Simulation summary

PtCsFrH2 (space group P4/mmm, no. 123), 2/2 superlattice by hybrid DFT (HSE06) -> calculated band gap Eg 2.05 eV
SnIn (space group P-6m2, no. 187), 1/1 superlattice by GW (G0W0 from PBEsol) -> calculated band gap Eg 0.00 eV [experiment: SnIn (phase not stated): band gap = 0 eV (a metal, no gap)]
CrVMoTaC2 (space group Pm, no. 6), 1/1 superlattice by r²SCAN+rVV10 -> calculated band gap Eg 0.00 eV
Ir4NiCoSi4 (space group P-3m1, no. 164), 1/1 superlattice by hybrid DFT (HSE06) -> calculated band gap Eg 0.00 eV
NiNb (space group P4/mmm, no. 123) by WC -> calculated band gap Eg 0.00 eV
RuWTa4 (space group P4/mmm, no. 123) by AM05 -> calculated band gap Eg 0.00 eV
Y10BC (space group P2/m, no. 10), 1/1 superlattice by DFT-PBEsol -> calculated band gap Eg 0.00 eV
La2MgCN (space group Cmmm, no. 65), 1/1 superlattice by HSEsol -> calculated band gap Eg 0.00 eV
Ta3Ru (space group Cmcm) by hybrid DFT (HSE06) -> calculated band gap Eg 0.00 eV
Cu4YLaLi2P4 (space group P-3m1, no. 164), 1/1 superlattice by DFT-PBEsol -> calculated band gap Eg 0.00 eV
Cu3YP2 (space group P-3m1, no. 164) by DFT (r2SCAN) -> calculated band gap Eg 0.00 eV
Ti2MgZnGa2 (space group P-6m2), 1 + 1 superlattice by hybrid DFT (HSE06) -> calculated band gap Eg 0.00 eV
K2Au4AsP (space group C2), 3 + 3 superlattice by HSE03 -> calculated band gap Eg 1.14 eV
La2FeIrPd2Sb4 (space group P4mm), 1 + 1 superlattice by LAK -> calculated band gap Eg 0.00 eV
orthorhombic silicon disulfide (space group Ibam, no. 72) by M08-SO -> calculated band gap Eg 6.33 eV
Ni3Co3Ir2 (space group Pmm2, no. 25), 1/1 superlattice by hybrid DFT (HSE06) -> calculated band gap Eg 0.00 eV
CaSrRb2P2 (space group P-4m2, no. 115) by DD-r²SCANH -> calculated band gap Eg 2.53 eV
In2BrCl (space group Pmmn, no. 59), 4/4 superlattice by DFT (r2SCAN) -> calculated band gap Eg 1.20 eV
Zn2Ag4Ba2SiGe (space group Pmm2, no. 25), 1/1 superlattice by r²SCAN+SOC -> calculated band gap Eg 0.00 eV
CdMgSe2 (space group C2/m, no. 12) by hybrid DFT (HSE06) -> calculated band gap Eg 1.07 eV
NiTlCsSe2 (space group Imm2, no. 44) by Hartree-Fock -> calculated band gap Eg 5.64 eV
HoOH (space group F-43m) by PBE0 (remark: doubtful: the k-points may have missed a band edge, or a crossing of bands) -> calculated band gap Eg 5.68 eV
Al4N2PAs (space group Amm2, no. 38) by MS1 -> calculated band gap Eg 0.00 eV
Pt3Rb2Se4 (space group Fmmm, no. 69) by HSE06@PBE -> calculated band gap Eg 1.91 eV
Al2Si2SbP (space group Pc, no. 7), 2/2 superlattice by HSE12 -> calculated band gap Eg 1.32 eV
Hf2ScP (space group Cmcm, no. 63) by hybrid DFT (HSE06) -> calculated band gap Eg 0.00 eV
delafossite silver aluminate (space group R-3m, no. 166) by DFT (LDA) -> calculated band gap Eg 1.48 eV [experiment: band gap = 3.2 eV (3-layer polytype, powder, diffuse reflectance)]
ZrCeS4 (space group P4/mmm, no. 123), 1/1 superlattice by DFT-PBEsol -> calculated band gap Eg 0.00 eV
MoSi2-type Au2Al (space group I4/mmm) by vdW-DF-cx -> calculated band gap Eg 0.00 eV [experiment: Au2Al (phase not stated): band gap = 0 eV (metallic, no gap)]
1T-manganese diselenide by DFT (r2SCAN) -> calculated band gap Eg 0.00 eV
GaInAu2Hf2 (space group R3m, no. 160), 1/1 superlattice by HSE12 -> calculated band gap Eg 0.81 eV
In3AgAs2Se2 (space group P-4m2, no. 115) by M06-SX -> calculated band gap Eg 0.66 eV